{"formula": "Mn7O10Y2", "sg": "Pm", "xc": "r²SCAN+U", "atomic volume [A^3/atom]": 13.7}
{"formula": "Hg2AlBr4", "sg": "P-1", "xc": "r²SCAN+rVV10", "atomic volume [A^3/atom]": 30.5}
{"formula": "Ce3B2N4", "sg": "Immm", "xc": "GGA-PBE", "atomic volume [A^3/atom]": 12.8, "lab value": "volume 13.40 Å³/atom (diffraction)"}
{"formula": "CoGe2Mn2", "sg": "Amm2", "xc": "r2SCAN meta-GGA", "atomic volume [A^3/atom]": 14.4}
{"formula": "Al2La3Sm", "sg": "Pmc21", "xc": "r2SCAN meta-GGA", "atomic volume [A^3/atom]": 30.2}
{"formula": "As2Cs2NaTl", "sg": "Ibam", "xc": "GGA-PBE", "atomic volume [A^3/atom]": 35.8}
{"formula": "Hf3K4S10Sn2", "sg": "P-1", "xc": "r²SCAN+rVV10", "atomic volume [A^3/atom]": 25.2}
{"formula": "Na2TlIn", "sg": "F-43m", "xc": "r2SCAN meta-GGA", "atomic volume [A^3/atom]": 25.4}
{"formula": "GaSi3Sr2", "sg": "P6/mmm", "xc": "r2SCAN meta-GGA", "atomic volume [A^3/atom]": 23.2}
{"formula": "Be2Ge2Th", "sg": "P4/nmm", "xc": "r2SCAN meta-GGA", "atomic volume [A^3/atom]": 16.4}
{"formula": "B2SnTeZr4", "sg": "P-6m2", "xc": "r2SCAN meta-GGA", "atomic volume [A^3/atom]": 19.4}
{"formula": "MgNiO6Re2", "sg": "R3", "xc": "r²SCAN+U", "atomic volume [A^3/atom]": 10.6}
{"formula": "Ba2Fe2Al2H13", "sg": "P3m1", "xc": "r2SCAN meta-GGA", "atomic volume [A^3/atom]": 9.7}
{"formula": "Be3Co2", "sg": "P-3m1", "case": "treated as non-magnetic", "xc": "r2SCAN meta-GGA", "atomic volume [A^3/atom]": 9.8}
{"formula": "Na2Pb2S3", "sg": "I213", "xc": "r²SCAN+rVV10", "atomic volume [A^3/atom]": 24.1}
{"formula": "Bi2CuO4", "sg": "I4cm", "xc": "r2SCAN meta-GGA", "atomic volume [A^3/atom]": 15.5, "lab value": "Bi2CuO4 (P4/ncc): volume 14.96 Å³/atom (75 K, diffraction)"}
{"formula": "Ag2MgO4", "sg": "I41/a", "xc": "r2SCAN meta-GGA", "atomic volume [A^3/atom]": 11.4}
{"formula": "Be2Br11Tl3", "sg": "C2", "xc": "r²SCAN+rVV10", "atomic volume [A^3/atom]": 30.5}
{"formula": "AgC6Cs2Sc", "sg": "Amm2", "xc": "GGA-PBEsol", "atomic volume [A^3/atom]": 23.7}
{"formula": "Mn2Rb2S4Zn", "sg": "P42/nnm", "xc": "r2SCAN meta-GGA", "atomic volume [A^3/atom]": 24.7}
{"formula": "F5Np", "sg": "I4/m", "xc": "r2SCAN meta-GGA", "atomic volume [A^3/atom]": 15.9}
{"formula": "KBaNbO4", "sg": "P-1", "xc": "r2SCAN meta-GGA", "atomic volume [A^3/atom]": 18.6}
{"formula": "F4KMo", "sg": "C2/m", "xc": "r2SCAN meta-GGA", "atomic volume [A^3/atom]": 17.0}
{"formula": "CrInRbSe3", "sg": "C2/m", "xc": "r²SCAN+rVV10", "atomic volume [A^3/atom]": 32.2}